Calculated properties

Within r²SCAN, the point defect V_Si× in beta-silicon nitride (28-atom supercell) is found to have a mean outward NN displacement Δr around the defect of 0.132 angstrom and a largest atomic shift in the host crystal of 0.219 angstrom.
Within r²SCAN, the ordered AlP0.25As0.25Sb0.5(010) surface (space group Cm) (film 10.4 angstroms in thickness) is found to have an electron affinity χ of 4.42 eV.
ordered Sn0.75Si0.25S2 (space group C2/m) was studied in r2SCAN+rVV10, where its calculated band gap equals 1.42 eV.
the Au4Mn(110) surface (space group I4/m) (film 9.1 angstroms in thickness) was studied in GGA-PBEsol, where its E_vac − EF equals 5.02 eV.
Within HSE06+D3(BJ), the point defect Hg_In (site 1 of 3) in ordered In0.75Ga0.25S (space group P3m1) (sublattice concentration 1/12) (remark: doubtful) is found to have a calculated largest spacing between adjacent energy levels near the Fermi level of 1.176 eV, a net spin magnetisation per cell of 0.500 μ_B and a largest single-site spin moment (m_max) of 0.044 μ_B.
Within MACE-MPA-0 (machine-learned potential), the point defect Bi_Mo in MoTiS4 (space group P-6m2) (sublattice concentration 1/4) (remark: doubtful: it includes the strain energy of another functional's geometry) is found to have a substitution energy of 4.91 eV.
Within AM05, B substituting for Ge (site 3 of 4) in Ge2Si (space group P-1) (1 in 16) (remark: doubtful) is found to have a substitution energy of 0.95 eV.
The point defect Al_Hf× in C14 Al2Hf (Hf-rich case, periodic cell with 36 atoms) was studied in GGA-PBEsol, where its formation energy equals 2.57 eV.
Within HSE06@PBE, NaBiS2 (space group R-3m) is found to have a calculated band gap of 2.11 eV. As measured, NaBiS2 (alloy, Fm-3m) has a band gap of 1.4 eV (nanostructure, optical absorption).
A neutral Te vacancy (next to 3 Mn and 1 Zn) in MnZnTe2 (space group R3m) (28-atom cell) was studied in HSEsol (remark: not the ground state; doubtful), where its net spin magnetisation per cell equals 35 μ_B.
ordered In0.6Ga0.4P (space group I-4m2) was studied in GFN1-xTB (tight binding), where its compression modulus equals 72 GPa.
CrTiO4 (space group Cmmm) was studied in SevenNet-0 (machine-learned potential), where its softest optical mode frequency at q = 0 (negative if unstable) equals -108.6 cm^-1.